First-principles data

1. orthorhombic BSb2Ti2Zr4 (Amm2, orthorhombic), (100) biaxial strain, ε = -1%: r2SCAN average volume per atom 19.1 Å³/atom
2. tetragonal Cu3FeHf4 (P4/mmm, tetragonal): SevenNet-0 (machine-learned potential) average volume per atom 16.5 Å³/atom
3. cubic ordered Ta0.5Nb0.5Co2 (F-43m, cubic): r2SCAN average volume per atom 12.4 Å³/atom
4. rhombohedral ordered AuAl0.5In0.5O2 (R-3m, rhombohedral): PET-OMat-S (machine-learned potential) average volume per atom 13.3 Å³/atom
5. InSbO2 (R-3m): r2SCAN+D3(BJ) average volume per atom 15.9 Å³/atom
6. monoclinic Ag4AuIn3 (P2/m, monoclinic): PET-OMat-S (machine-learned potential) average volume per atom 20.0 Å³/atom
7. tetragonal Te4Zr5 (I4/m, tetragonal), (001) biaxial strain, ε = -0.8%: PBEsol average volume per atom 24.1 Å³/atom; vs experiment: unstrained Te4Zr5 (I4/m): volume = 24.74 Å³/atom (293 K, diffraction)
8. rhombohedral ordered PbS0.5Te0.5 (R3m, rhombohedral), (0001) biaxial strain, ε = +1%: PBEsol average volume per atom 29.6 Å³/atom
9. KIF (I4/mmm): WC average volume per atom 26.6 Å³/atom
10. triclinic C14H14N4O6 (P-1, triclinic), +1.5% [100] uniaxial strain: r2SCAN+D3(BJ) average volume per atom 8.7 Å³/atom; vs experiment: unstrained C14H14N4O6 (P-1): volume = 9.12 Å³/atom (100 K, diffraction)
11. La2NAs (P4/mmm): r2SCAN average volume per atom 24.7 Å³/atom
12. tetragonal Ag3HfRhTi (P4mm, tetragonal): BLYP average volume per atom 18.4 Å³/atom
13. cubic AsNaRh (P213, cubic): WC average volume per atom 22.2 Å³/atom
14. rhombohedral Ba2Br6InK (R3, rhombohedral): PET-OMAD-S (machine-learned potential) average volume per atom 40.9 Å³/atom
15. cubic Al4Cu3Pt (Im-3m, cubic): HISS average volume per atom 13.4 Å³/atom
16. hexagonal TaV5 (P-62m, hexagonal): PBEsol average volume per atom 14.2 Å³/atom